DFT results

Task: estimate the PET-OMAD-S (machine-learned potential) result for cubic ordered BaTe0.25S0.75 [Pm-3m].
Answer: shear modulus (Hill average) 21.80 GPa, Young's modulus (Hill average) 55.53 GPa, highest zone-centre vibration of the computed cell 152.3 cm⁻¹, energy of mixing from BaS and BaTe in the Fm-3m structure 70.11 meV/atom, Poisson's ratio (Hill average) 0.274 and longitudinal speed of sound in a polycrystal 3.890 km/s

Q: What does PBEsol give for trigonal AlInPAs [P3m1] (-0.75% biaxial strain in the (0001) plane)?
A: The shear modulus (Hill average) is 34.34 GPa, the Young's modulus (Hill average) is 89.01 GPa, the elastic constant C11 is 123.3 GPa, the elastic constant C12 is 53.48 GPa and the elastic constant C13 is 39.01 GPa.

Q: What does PET-MAD-S 1.6 (machine-learned potential) give for cubic MgCaK2F6 [Fm-3m]?
A: The shear modulus (Hill average) is 31.83 GPa, the Young's modulus (Hill average) is 81.84 GPa, the highest zone-centre vibration of the computed cell is 510.6 cm⁻¹, the Poisson's ratio (Hill average) is 0.286, the longitudinal speed of sound in a polycrystal is 6.043 km/s and the transverse speed of sound in a polycrystal is 3.309 km/s.

Q: What does PBEsol give for rock salt tin monoselenide?
A: The shear modulus (Hill average) is 32.40 GPa, the Young's modulus (Hill average) is 81.49 GPa, the elastic constant C11 is 146.3 GPa, the elastic constant C12 is 10.81 GPa, the elastic constant C44 is 18.79 GPa and the Poisson's ratio (Hill average) is 0.257.
As measured, SnSe (Pnma) has a shear modulus of 9.7 GPa (ultrasonic pulse echo) and a Poisson's ratio of 0.37 (ultrasonic pulse echo). As measured, SnSe (α, Pnma) has a Young's modulus of 39 GPa.

Task: estimate the PBEsol result for alpha-lithium aluminum oxide [R-3m] (+3.38% shear strain between [0001] and [1-100]).
Answer: shear modulus (Hill average) 106.9 GPa, Young's modulus (Hill average) 258.1 GPa, energy relative to the unstrained cell 1.898 meV/atom, shear stress 2.255 GPa and Poisson's ratio (Hill average) 0.208

Task: estimate the PBEsol result for beta-HGaO2.
Answer: shear modulus (Hill average) 102.3 GPa, Young's modulus (Hill average) 253.3 GPa, Poisson's ratio (Hill average) 0.238, longitudinal speed of sound in a polycrystal 7.395 km/s and transverse speed of sound in a polycrystal 4.335 km/s

Q: What does PET-OMAD-S (machine-learned potential) give for rock salt niobium monocarbide (at 4 GPa)?
A: The shear modulus (Hill average) is 141.0 GPa, the Young's modulus (Hill average) is 363.0 GPa, the elastic constant C11 is 577.1 GPa, the elastic constant C12 is 137.8 GPa, the elastic constant C44 is 104.0 GPa and the Poisson's ratio (Hill average) is 0.287.
In the lab, NbC (Fm-3m) at ambient pressure shows a shear modulus of 198 GPa (room-temperature experiment of Brown et al. 1966), a Young's modulus of 580 GPa and a Poisson's ratio of 0.229. In the lab, NbC (rock salt, Fm-3m) at ambient pressure shows a C11 of 620 GPa (single crystal), a C12 of 200 GPa (single crystal) and a C44 of 150 GPa (single crystal).

Task: estimate the PET-OMAD-S (machine-learned potential) result for chalcopyrite CuAlSe2 [I-42d].
Answer: shear modulus (Hill average) 26.76 GPa, Young's modulus (Hill average) 71.24 GPa, elastic constant C11 91.79 GPa, elastic constant C12 58.40 GPa, elastic constant C13 60.06 GPa and elastic constant C33 91.28 GPa